Calculated properties

With HSE06+D3, we obtain for 3R-MoSe₂ (uniaxial strain ε = +2% along [0001]) a unit cell dimension a of 3.263 angstrom, a c-axis lattice parameter of 20.02 angstrom, a volumetric mass density of 6.853 g/cm³, an avg. NN distance rNN of 2.507 angstrom, a shortest Se–neighbor distance in the first coordination shell of 2.507 angstrom and a maximum distance from Se to its first-shell neighbors of 2.507 angstrom. Experiment gives unstrained MoSe2 (2H, P63/mmc) a density of 6.9 g/cm³. Experiment gives unstrained MoSe2 (3-layer polytype, R3m) a = 3.292, c = 19.392 Å (powder).

Calculations on Fe₃Ni (P2/m, #10) with DFT (PBEsol) yield a unit cell dimension a of 2.423 angstrom, a b-axis length of 3.972 angstrom, a c-axis lattice parameter of 4.644 angstrom, a volumetric mass density of 8.533 g/cm³, an avg. NN distance rNN of 2.417 angstrom and a ∠(a, c) of the conventional cell of 99.89 degrees.